Calculations on Sc₂InGaN₄ (Cmmm, no. 65) with DFT-PBEsol yield an E_f of -1.0 eV per atom.
Calculations on SnPbSeTe (Pmc2₁, no. 26) with hybrid DFT (HSE06) (remark: doubtful: it includes the strain energy of another functional's geometry) yield an E_f of -0.4 eV per atom.
With DFT (LDA), we obtain for NaBaAs (P6̄m2, no. 187) a Voigt–Reuss–Hill shear modulus of 14.12 GPa, an isotropic Young's modulus in the Voigt–Reuss–Hill (VRH) scheme of 37.20 GPa, an elastic stiffness constant C11 of 68.29 GPa, an elastic stiffness constant C12 of 37.32 GPa, an elastic stiffness constant C13 of 9.55 GPa and an elastic stiffness constant C33 of 62.44 GPa.
Calculations on Ba₂GaSi₅In₂ (Amm2, no. 38) with hybrid DFT (HSE06) (remark: doubtful: it includes the strain energy of another functional's geometry) yield a mixing enthalpy with respect to I4mm BaGa₃In and I4mm BaSi₃In of 8.323 meV/atom.
With DFT (r2SCAN), we obtain for W₂RuNi (Pmm2, no. 25) (under uniaxial strain of +2% in the [001] direction) a minimum optical phonon frequency ω_min at the Γ point (imaginary modes negative) of 72.67 1/cm.
With DFT-PBEsol, we obtain for Ta5NbC4 (P4/m) (at 6 GPa) (remark: without LO-TO splitting) a highest optical phonon frequency at Γ of 581 1/cm.
Calculations on Ga₄AlP₄As (I4̄m2, no. 119) with MACE-MPA-0 (machine-learned potential) yield an atomic volume of 21 Å^3/atom.
Calculations on Fe3PtMn2 (Cmmm) with DFT-PBEsol (remark: doubtful) yield an E_f of -0.1 eV per atom.
With TPSS, we obtain for Ca₆HfSe₂S₆ (Fm3̄m, no. 225) an atomic volume of 25 Å^3/atom.
Calculations on ZnCd₂STe₂ (C222, no. 21) with hybrid DFT (HSE06) yield an E_f of -0.5 eV per atom.
Calculations on WMoRh₂ (I4/mmm, no. 139) with DFT-PBEsol yield an elastic stiffness constant C13 of 208.3 GPa, an elastic stiffness constant C33 of 517.7 GPa, an elastic stiffness constant C44 of 206.0 GPa, an intraband plasma frequency ωp (isotropic average) of 7.185 eV, an intraband plasma energy for polarisation parallel to the basal plane of 7.325 eV and a bare c-axis plasma frequency ωp,c of 6.895 eV.
Calculations on InGaNAs (R3m, no. 160) ((0001) biaxial strain, ε = -1%) with DFT (LDA) yield an E_strained − E_unstrained of 2.001 meV/atom and a mean biaxial stress (tension positive) of -1.678 GPa.
With DFT-PBEsol, we obtain for D022 VNi₃ an electronic density of states near the Fermi level (within about 0.2 eV) of 0.662 states/eV per atom, a mean magnitude of the group velocity on the Fermi surface of 2.736 10⁵ m/s, an intraband plasma frequency ωp (isotropic average) of 3.850 eV, an intraband plasma energy for polarisation parallel to the basal plane of 3.858 eV, a bare c-axis plasma frequency ωp,c of 3.834 eV and a mean ρ0 × λ over crystal directions of 11.84 10⁻¹⁶ Ω m².
With LDA (VWN), we obtain for V₂CuAl (P4/mmm, no. 123) an electronic density of states near the Fermi level (within about 0.2 eV) of 0.923 states/eV per atom and a mean magnitude of the group velocity on the Fermi surface of 2.998 10⁵ m/s.
Calculations on Li₂CaGeSe₂S₂ (Fmm2, no. 42) with r2SCAN+SOC yield a harmonic average of the effective mass of holes over crystal directions of 0.686 m_0.
Calculations on Ag₄Sn₂S₂Te₃Se (P1, no. 1) with DFT-PBEsol yield a minimum optical phonon frequency ω_min at the Γ point (imaginary modes negative) of 24.74 1/cm.
With DFT (r2SCAN), we obtain for Ba₆Cu₂AuBi₃ (Immm, no. 71) a density ρ of 6.771 g/cm3, a mean nearest-neighbour distance of 3.605 angstrom, a lattice constant a of 5.896 angstrom, a lattice parameter b of 8.342 angstrom, a lattice parameter c of 17.70 angstrom and a ⟨d⟩ from the Ba site to its 8 NNs of 3.612 angstrom.
With DFT (r2SCAN), we obtain for LaAlSeS (Pm) an atomic volume of 23 Å^3/atom.
Calculations on SrPbCu2P2 (P-3m1) with PET-OMat-S (machine-learned potential) yield a bulk elastic modulus of 68 GPa.
Calculations on NaTlSe2 (R3m) with DFT-PBEsol yield an elastic stiffness constant C44 of 10.80 GPa, a Poisson's ratio νH in the Hill approximation of 0.334, a longitudinal wave speed cL in a polycrystal of 2.962 km/s, a transverse wave speed cT in a polycrystalline solid of 1.478 km/s and a Debye temperature derived from elastic moduli of 168.0 K.
Calculations on Cs₂SbOF₅ (I4mm, no. 107) with r2SCAN+D3(BJ)-ATM yield an electron band mass of 0.78 m_0.
With DFT (r2SCAN), we obtain for MgLi₂SnS₄ (I4̄2m, no. 121) (remark: doubtful) a harmonic average of the effective mass of holes over crystal directions of 0.796 m_0.
With hybrid DFT (HSE06), we obtain for Na₂AgP (Cmcm, no. 63) a calculated Eg of 1.2 eV.
With DFT (LDA), we obtain for CaCuF6 (R-3) (remark: doubtful: it includes the strain energy of another functional's geometry) an E_f of -2.3 eV per atom.
With DFT-PBEsol, we obtain for RhCo₄ (R3̄m, no. 166) an E_f of 0.1 eV per atom.
With optPBE-vdW, we obtain for Mg₂Ag₂Ga₂Se₃S₃ (P1, no. 1) an E_f of -0.8 eV per atom.
Calculations on CaY₃Pt₄Zn₂ (C2, no. 5) with PET-OMAD-S (machine-learned potential) yield an E_f of -1.0 eV per atom.
As measured, CrSi2 (P6222) has a highest zone-centre phonon of 456 cm⁻¹ (the highest Raman-active mode, at 295 K, by Raman spectroscopy, on a single crystal). With DFT-PBEsol, we obtain for C40 CrSi2 (P6222) (remark: without LO-TO splitting) a highest optical phonon frequency at Γ of 483 1/cm.
With DFT (r2SCAN), we obtain for Co₂Sn₃ (P3̄m1, no. 164) (same cell size and shape as Co₂In₃) a mean nearest-neighbour distance of 2.657 angstrom and an average Sn-site bond length (first coordination sphere) of 2.859 angstrom.
Calculations on SnZn₃Se₂Te₂ (Amm2, no. 38) with DFT (LDA) yield an atomic volume of 26 Å^3/atom.
With DFT-PBEsol, we obtain for Ge₄STe₃ (R3̄m, no. 166) an atomic volume of 24 Å^3/atom.
With HSE03, we obtain for TiAs (P6₃/mmc, no. 194) (under 2.5 GPa pressure) an atomic volume of 17 Å^3/atom.